{"formula": "K3 Sb1 Te4", "sg": "I4̄3m", "xc": "B3LYP", "remark": "doubtful", "calculated maximum gap around the Fermi energy [eV]": 1.488}
{"formula": "Al3 N1 P2", "sg": "P3m1", "xc": "HSE06", "calculated maximum gap around the Fermi energy [eV]": 0.854, "calculated energy of the lowest unoccupied state relative to the highest occupied state [eV]": 0.854}
{"formula": "GeS (germanium monosulfide)", "case": "two-dimensional crystal", "xc": "HSE03", "calculated maximum gap around the Fermi energy [eV]": 2.220, "calculated energy of the lowest unoccupied state relative to the highest occupied state [eV]": 2.220}
{"formula": "Cd1 S1 Se1 Zn1", "sg": "R3m", "xc": "PBEsol", "calculated maximum gap around the Fermi energy [eV]": 1.072, "calculated energy of the lowest unoccupied state relative to the highest occupied state [eV]": 1.072, "measured": "Cd0.5Zn0.5S0.5Se0.5 (wurtzite, P63mc): band gap = 2.45 eV (film, 300 K, optical transmission)"}
{"formula": "Hg1 S2 Se2 Zn3", "sg": "Pmm2", "xc": "HSE06", "calculated maximum gap around the Fermi energy [eV]": 1.703, "calculated energy of the lowest unoccupied state relative to the highest occupied state [eV]": 1.703}
{"formula": "ordered CdS₀.₈₇₅Se₀.₁₂₅", "sg": "Cmmm", "xc": "HSE06", "calculated maximum gap around the Fermi energy [eV]": 0.874, "calculated energy of the lowest unoccupied state relative to the highest occupied state [eV]": 0.874}
{"formula": "Pb₃ZrTi₂O₉ (lead zirconium titanium oxide)", "sg": "Pm", "case": "Sb_Pb (4-fold site), 1 in 6", "xc": "HSE06", "calculated maximum gap around the Fermi energy [eV]": 2.726, "calculated energy of the lowest unoccupied state relative to the highest occupied state [eV]": 0.348, "maximum local spin moment [Bohr magnetons]": 0.426}
{"formula": "Ge1 O8 Si1 Zr2", "sg": "I4̄", "xc": "HSE06@PBE", "calculated maximum gap around the Fermi energy [eV]": 6.220, "calculated energy of the lowest unoccupied state relative to the highest occupied state [eV]": 6.220}
{"formula": "Ge1 N8 Si4 Sn1", "sg": "Pm", "case": "S_N (site 4 of 8), 4.17% S", "xc": "PBEsol", "calculated maximum gap around the Fermi energy [eV]": 2.206, "calculated energy of the lowest unoccupied state relative to the highest occupied state [eV]": 0.000}
{"formula": "K2MnS2", "sg": "Ibam", "xc": "PBEsol", "calculated maximum gap around the Fermi energy [eV]": 0.745, "calculated energy of the lowest unoccupied state relative to the highest occupied state [eV]": 0.745}
{"formula": "As3 Ga5 In1 P3", "sg": "Cm", "xc": "rSCAN", "calculated maximum gap around the Fermi energy [eV]": 1.127, "calculated energy of the lowest unoccupied state relative to the highest occupied state [eV]": 1.127}
{"formula": "BaSnF4", "sg": "P4/nmm", "case": "Ga substituting for Sn, 1 in 4", "xc": "PBE0@PBE", "remark": "doubtful", "calculated maximum gap around the Fermi energy [eV]": 2.639}
{"formula": "NiO", "sg": "R-3m", "case": "Sb substituting for Ni, 1 in 14", "xc": "TPSS", "remark": "doubtful: the moment doesn't fit the electron count, so bands are partly filled on this k-mesh", "calculated maximum gap around the Fermi energy [eV]": 0.544, "calculated energy of the lowest unoccupied state relative to the highest occupied state [eV]": 0.000, "measured": "undoped NiO (R-3m): band gap = 3.86 eV (powder, diffuse reflectance)"}
{"formula": "Ge1 N2 O1 Si1", "sg": "Cm", "xc": "HSE06", "calculated maximum gap around the Fermi energy [eV]": 5.073, "calculated energy of the lowest unoccupied state relative to the highest occupied state [eV]": 5.073}
{"formula": "SrCa₂F₆ (strontium calcium fluoride)", "sg": "I4/mmm", "case": "In_Ca, 25% In", "xc": "HSEsol", "remark": "doubtful: the moment doesn't fit the electron count, so bands are partly filled on this k-mesh", "calculated maximum gap around the Fermi energy [eV]": 4.750, "calculated energy of the lowest unoccupied state relative to the highest occupied state [eV]": 0.000, "net spin magnetisation per cell [Bohr magnetons]": 0.500, "maximum local spin moment [Bohr magnetons]": 0.291}
{"formula": "Ba2OTe", "sg": "C2/m", "case": "neutral O vacancy, under +0.75% of biaxial strain in the (11-20) plane (on the ordered crystal's own axes), 36-atom cell", "xc": "HSE06", "calculated maximum gap around the Fermi energy [eV]": 1.142, "calculated energy of the lowest unoccupied state relative to the highest occupied state [eV]": 0.079, "net spin magnetisation per cell [Bohr magnetons]": 0.000, "maximum local spin moment [Bohr magnetons]": 0.000, "measured": "undoped Ba2OTe (P4/nmm): optical gap = 3.0 eV (approximate value)"}
{"formula": "BN (boron nitride)", "case": "two-dimensional crystal", "xc": "PBE", "calculated maximum gap around the Fermi energy [eV]": 4.661, "calculated energy of the lowest unoccupied state relative to the highest occupied state [eV]": 4.661}
{"formula": "ordered W₀.₂₅Mo₀.₇₅S₂", "sg": "Pmm2", "case": "S_Mo⁰ (site 2 of 3), 24-atom cell", "xc": "PBE+D3(BJ)", "calculated maximum gap around the Fermi energy [eV]": 0.250, "calculated energy of the lowest unoccupied state relative to the highest occupied state [eV]": 0.000}
{"formula": "InGaSSe", "sg": "Cm", "case": "Cl substituting for S, 1 in 9", "xc": "PBEsol+D3(BJ)", "calculated maximum gap around the Fermi energy [eV]": 0.714, "calculated energy of the lowest unoccupied state relative to the highest occupied state [eV]": 0.000}
{"formula": "ordered Hf₀.₅Zr₀.₅O₂", "sg": "P4̄m2", "case": "Ta_Hf, 1 in 4", "xc": "PBEsol", "remark": "doubtful: the moment doesn't fit the electron count, so bands are partly filled on this k-mesh", "calculated maximum gap around the Fermi energy [eV]": 3.733, "calculated energy of the lowest unoccupied state relative to the highest occupied state [eV]": 0.000}
{"formula": "8H-silicon carbide", "case": "N_C (site 1 of 4), 12.5% N", "xc": "PBE", "calculated maximum gap around the Fermi energy [eV]": 0.882, "calculated energy of the lowest unoccupied state relative to the highest occupied state [eV]": 0.000, "measured": "undoped SiC (8H, P63mc): band gap = 2.86 eV (indirect, exciton gap)"}
{"formula": "Hf2 O8 Si1 Sn1", "sg": "I4̄m2", "xc": "PBE", "calculated maximum gap around the Fermi energy [eV]": 3.589, "calculated energy of the lowest unoccupied state relative to the highest occupied state [eV]": 3.589}
{"formula": "Mg₅ZnO₆ (magnesium zinc oxide)", "sg": "C2/m", "case": "P_O (next to 4 Mg and 2 Zn), 1 in 12", "xc": "r2SCAN", "calculated maximum gap around the Fermi energy [eV]": 2.413, "calculated energy of the lowest unoccupied state relative to the highest occupied state [eV]": 0.000}
{"formula": "W₂MoS₆ (tungsten molybdenum sulfide)", "case": "Va_S⁰ (next to 3 W) in a sheet, 27-atom cell", "xc": "PBE", "calculated maximum gap around the Fermi energy [eV]": 1.312, "calculated energy of the lowest unoccupied state relative to the highest occupied state [eV]": 1.312}
{"formula": "Al8 As7 Bi1", "sg": "Pmm2", "case": "Ga_Al (site 4 of 6), 1 in 16", "xc": "HSE06@PBE", "calculated maximum gap around the Fermi energy [eV]": 1.172, "calculated energy of the lowest unoccupied state relative to the highest occupied state [eV]": 1.172}
{"formula": "chlorargyrite (silver chloride)", "case": "Mg_Ag, 6.25% Mg", "xc": "LDA", "calculated maximum gap around the Fermi energy [eV]": 0.641, "calculated energy of the lowest unoccupied state relative to the highest occupied state [eV]": 0.000, "measured": "undoped AgCl (Fm-3m): band gap = 3.2 eV (298 K)"}
{"formula": "Ge1 N4 Si2", "sg": "P2₁/m", "xc": "HSE06@PBE", "calculated maximum gap around the Fermi energy [eV]": 5.230, "calculated energy of the lowest unoccupied state relative to the highest occupied state [eV]": 5.230}
{"formula": "GaAl₂N₃ (gallium aluminum nitride)", "sg": "Cm", "xc": "PBE", "calculated maximum gap around the Fermi energy [eV]": 3.149, "calculated energy of the lowest unoccupied state relative to the highest occupied state [eV]": 3.149, "measured": "GaAl2N3 (alloy, P63mc): band gap = 4.87 eV (film, optical transmittance and reflectance)"}
{"formula": "SrCdF₄ (strontium cadmium fluoride)", "sg": "R3̄m", "case": "Ag_Sr, 1 in 4", "xc": "PBEsol", "calculated maximum gap around the Fermi energy [eV]": 2.351, "calculated energy of the lowest unoccupied state relative to the highest occupied state [eV]": 0.632}
{"formula": "B1 strontium selenide", "case": "As_Se, 1 in 16", "xc": "LDA", "calculated maximum gap around the Fermi energy [eV]": 1.502, "calculated energy of the lowest unoccupied state relative to the highest occupied state [eV]": 0.000, "measured": "undoped SrSe (NaCl type, Fm-3m): band gap = 3.81 eV (single crystal, 2 K, indirect, X conduction band to Γ valence band)"}
{"formula": "cubic barium stannate", "xc": "PBE+D3", "calculated maximum gap around the Fermi energy [eV]": 0.824, "calculated energy of the lowest unoccupied state relative to the highest occupied state [eV]": 0.824, "measured": "band gap = 3.1 eV (perovskite)"}
{"formula": "Ge7 Si5", "sg": "P3m1", "case": "In_Si (site 1 of 5), 1 in 15", "xc": "AM05", "calculated maximum gap around the Fermi energy [eV]": 0.287, "calculated energy of the lowest unoccupied state relative to the highest occupied state [eV]": 0.000}